1. Ba2LaTaO6 in Pmm2: HSE06 calculated minimum direct band gap 4.788 eV
2. NaIF$_{2}$ in R-3m: MS2 (remark: doubtful: it includes the strain energy of another functional's geometry) formation energy -1.64 eV/atom
3. PbSrZr$_{2}$O$_{6}$ in P4/mmm: WC calculated minimum direct band gap 3.088 eV
4. LaMn$_{2}$SbBi in P3m1: LDA density of electronic states g(E) within roughly 0.2 eV on either side of the Fermi level 0.680 states/eV per atom, DOS spin polarization near E$_{F}$ 6.86 %, largest on-site spin moment 3.313 Bohr magnetons
5. Cd$_{5}$PbSe$_{6}$ in P-3m1: PET-OMAD-S (machine-learned potential) (remark: without LO-TO splitting) highest optical phonon frequency at Γ 157 1/cm
6. MoSeTe in P6$_{3}$mc, at 2 GPa: rev-vdW-DF2 electron effective mass 0.50 mₑ
7. In$_{2}$ClI in Amm2, +2.4% biaxial strain in the (001) plane: LDA cell volume per atom 30.9 Å^3/atom
8. 14H-silicon carbide: r2SCAN cell length a 3.078 angstrom, unit-cell edge length c 35.23 angstrom, ρ 3.224 g cm⁻³, mean nearest-neighbor separation 1.885 angstrom, shortest distance between silicon and a neighbouring atom 1.884 angstrom; vs expt.: a = 3.08, c = 35.277 Å (diffraction); SiC (6H, P63mc): density 3.211 g/cm³ (300 K)
9. B2 CoGa in Pm-3m: PBEsol cell length a 2.840 angstrom, ρ 9.329 g cm⁻³, mean nearest-neighbor separation 2.459 angstrom; vs expt.: a = 2.882 Å (CsCl type)
10. titanium tetrachloride in P2/c, on the lattice of HfCl4: r2SCAN+D3(BJ) (remark: doubtful) electron effective mass 5.46 mₑ
11. Zn$_{4}$P$_{3}$ in R-3m: r2SCAN+rVV10 (remark: doubtful: it includes the strain energy of another functional's geometry) formation energy 0.11 eV/atom
12. ScY$_{3}$O$_{6}$ in P-3m1: PBE (remark: doubtful) hole eff. mass (directional harmonic avg.) 2.507 mₑ